We ran r²SCAN on CaTaO3 [Imma] and found that its atomic volume is 12.3 Å³ per atom. When Si (Fd-3m) is measured, the volume is 20.02 Å³/atom (298 K, diffraction). When hexagonal diamond Si [No. 194] is calculated with EDIP (force field), the atomic volume is 20.0 Å³ per atom. When D022 TaPd3 is calculated with DFT-LDA, the lowest zone-center optical phonon frequency (negative if imaginary) is 135.8 cm⁻¹. We ran AM05 on full-Heusler LiRh2Si and found that its lowest zone-center optical phonon frequency (negative if imaginary) is 231.2 cm⁻¹. When Pb3Ge11 [No. 160] (lattice fixed to that of Sn3Ge11) is calculated with HSE, the computed electronic band gap is 0.00 eV. We ran r²SCAN on Sr2InRh3O8 [R3m] and found that its ΔEf is -1.67 eV atom⁻¹. We ran HSE on Ti3Mo2Rh [P4/mmm] and found that its bulk elastic modulus is 199 GPa. When Sc2SnSb [R-3m] is calculated with HSE, the θD from elastic constants is 238.8 K. When 1T-TaS2 [No. 164] (ε_biax = +2.4% in the (0001) plane, all other strains zero) is calculated with rVV10, the computed electronic band gap is 0.00 eV. We ran DFT-LDA on ZnCdTe2 [No. 26] and found that its atomic volume is 30.3 Å³ per atom. We ran MACE-MPA-0 (machine-learned potential) on Cu2GaIn3 [No. 115] and found that its atomic volume is 20.7 Å³ per atom. We ran GGA-PBEsol on Nd2PSb [P4/mmm] (on the lattice of La2PSb) and found that its avg. NN distance rNN is 3.115 Å and its avg. NN distance at the Nd site (6 neighbors) is 3.117 Å. We ran r2SCAN+D4 on Mg2Si2P2SbAs [No. 1] (remark: doubtful) and found that its one-third of the trace of the high-frequency dielectric tensor is 9.007 and its n_avg (long-wavelength limit, mean over directions) is 3.001. Measurements on unstrained Ag (P63/mmc) find a volume of 18.04 Å³/atom (diffraction). When 4H-Ag [P63/mmc] (-2.4% uniaxial strain along [11-20]) is calculated with HISS, the atomic volume is 17.6 Å³ per atom. When K2Na2SSe [No. 99] is calculated with r²SCAN, the atomic volume is 27.3 Å³ per atom. We ran r²SCAN on Sn2CGe [No. 160] and found that its N(E) within ~0.2 eV of EF is 0.087 states/eV per atom. We ran r2SCANh on SrLiN [No. 107] and found that its computed electronic band gap is 2.12 eV. In experiments on unstrained BP (zincblende, F-43m), the static permittivity is 11 (300 K). When zinc-blende BP [F-43m] (+2% uniaxial strain along [110]) is calculated with GGA-PBEsol, the static k value is 9.5. Experiment gives Ni3B (orthorhombic, Pnma) a formation enthalpy of -88.9 kJ/mol (298 K). We ran rMS-RPBEl on Ni3B [R-3c] and found that its ΔEf is -0.03 eV atom⁻¹. When Sc3CoPt2 [No. 123] is calculated with PBEsol+DMFT, the highest long-lived on-site d-electron moment in the paramagnetic (PM) phase is 0.408 Bohr magnetons, the largest instantaneous d-shell moment m_inst is 1.454 Bohr magnetons and the m*/m_band is 1.333. We ran vdW-DF3-opt2 on RbZnAs [P-6m2] and found that its atomic volume is 27.9 Å³ per atom. When Mg3Hg3Se2S4 [No. 8] is calculated with GGA-PBEsol, the aggregate shear-wave velocity VS is 1.700 km s⁻¹ and the θD from elastic constants is 195.0 K. When CaLaIrRuSn2 [No. 25] is calculated with PET-MAD-S 1.6 (machine-learned potential), the atomic volume is 24.3 Å³ per atom. We ran HSE on Co2SbAsO2 [P21] and found that its mass per unit volume is 7.683 g/cm^3, its avg. NN distance rNN is 1.962 Å, its a is 5.301 Å, its unit cell dimension b is 5.336 Å, its cell parameter along the c axis is 5.297 Å and its conventional unit-cell parameter β is 90.50 degrees.